Compound	Symmetry	Case	Method	Remark	Theoretical electronic band gap [eV]	experiment
Ir₅Pt₃Si₄	P3m1, no. 156	-	DFT (PBE)	-	0.0	-
AlIn₂P₃	Cc, no. 9	-	HSE03	-	2.1	-
Cs2AgYCl6	P4/mmm	-	hybrid DFT (HSE06)	-	1.6	-
Hf2ZrS6	R-3	-1% biaxial strain in the (0001) plane	GW (G0W0 from PBE)	-	1.5	-
Sr3ZnNb2O9	P-3m1	-	r2SCAN+rVV10	-	3.2	-
Zn₃S₂Se	P3m1, no. 156	-	DFT-LDA	-	1.8	-
layered NiLiO₂	-	under biaxial strain of +0.8% in the (0001) plane	DFT (PBEsol)	-	0.0	unstrained NiLiO2 (R-3m): band gap = 0.4 eV (powder)
Ca₄SbI₅	I4/mmm, no. 139	-	HSE06@PBE	-	2.6	-
full-Heusler AlRu₂Cr	-	-	DFT-LDA	not the ground state	0.0	-
AlInO₃	R3c, no. 161	-	GW (G0W0 from PBE)	-	4.1	-
NbTiO₄	I4̄m2, no. 119	+1.12% [100]/[001] shear strain	DFT (PBEsol)	-	0.0	-
ordered In₀.₅Ga₀.₅YN₂	I4̄, no. 82	under an applied pressure of 10 GPa	GLLB-SC	-	3.7	-
VAlO₄	I4₁/a, no. 88	-	vdW-DF	-	1.9	-
Ti2O3	R-3m	at 1.5 GPa	PBE+U	doubtful: it relaxed to a cell whose proportions differ from the given one's by over 8%	1.7	Ti2O3 (α, R-3c) at ambient pressure: band gap = 0.1 eV (approximate value)
Na2SrGeS4	I-42m	+1.5% uniaxial strain along [001]	HSE06@PBE	-	3.6	unstrained Na2SrGeS4 (trigonal): band gap = 3.8 eV
2H-PbI₂	-	biaxially strained by -2.25% in the (0001) plane, cell otherwise fixed	PBE0	-	3.4	unstrained PbI2 (hexagonal, P-3m1): band gap = 2.3 eV (300 K, direct)
SnK₂F₆	P3̄m1, no. 164	-	HSE06@PBE	-	7.7	-
VMnO₃	R3̄, no. 148	same cell size and shape as MnNiO₃	DFT (PBEsol)	-	0.0	-
Ga4NP3	P-4m2	-	PBE0@PBE	-	1.9	-
ordered Ba₀.₅Sr₀.₅ZrO₃	Pmm2, no. 25	-1.2% axial strain in the [001] direction	DFT-LDA	doubtful: the cell's symmetry or starting geometry may have kept it from a lower structure	3.2	-
Sn₂ZrBa₃O₉	Cmmm, no. 65	-	DFT (r2SCAN)	-	2.5	-
ordered LiTa₀.₅Nb₀.₅O₃	P4/m, no. 83	under an applied pressure of 10 GPa	HSE06@PBE	-	4.0	-
PbF₂	P2₁2₁2₁, no. 19	-	rSCAN	-	4.6	PbF2 (Fm-3m): band gap = 5.84 eV (298 K, reflectance)
HfWSiPd	Pmmm, no. 47	under an applied pressure of 5 GPa	DFT (PBE)	-	0.0	-
CrTiC₂	R3̄m, no. 166	biaxially strained by +1.6% in the (112̄0) plane, cell otherwise fixed	DFT (r2SCAN)	-	0.0	-
wurtzite SiC	-	-1.2% axial strain in the [11̄00] direction	GFN1-xTB (tight binding)	-	2.6	unstrained SiC (2H, P63mc): band gap = 3.2 eV
LaYSc2O6	Cm	+2.25% uniaxial strain along [100], other dimensions held	hybrid DFT (HSE06)	-	4.8	-
ordered Ge₁.₅Si₁.₅N₄	Pm, no. 6	-2.25% axial strain in the [010] direction	WC	-	3.4	-
Pb6SeS2Te3	P31m	-	HSEsol	-	1.3	-
ordered Hf₀.₅Zr₀.₅O₂	P4̄m2, no. 115	+1.6% axial strain in the [001] direction	GW (G0W0 from LDA)	-	6.2	-
ZrNBr	-	2D form, biaxial strain ε_∥ = -2%	hybrid DFT (HSE06)	-	2.7	-
ordered GaP₀.₅Sb₀.₅	R3̄m, no. 166	-	rev-vdW-DF2	-	0.0	-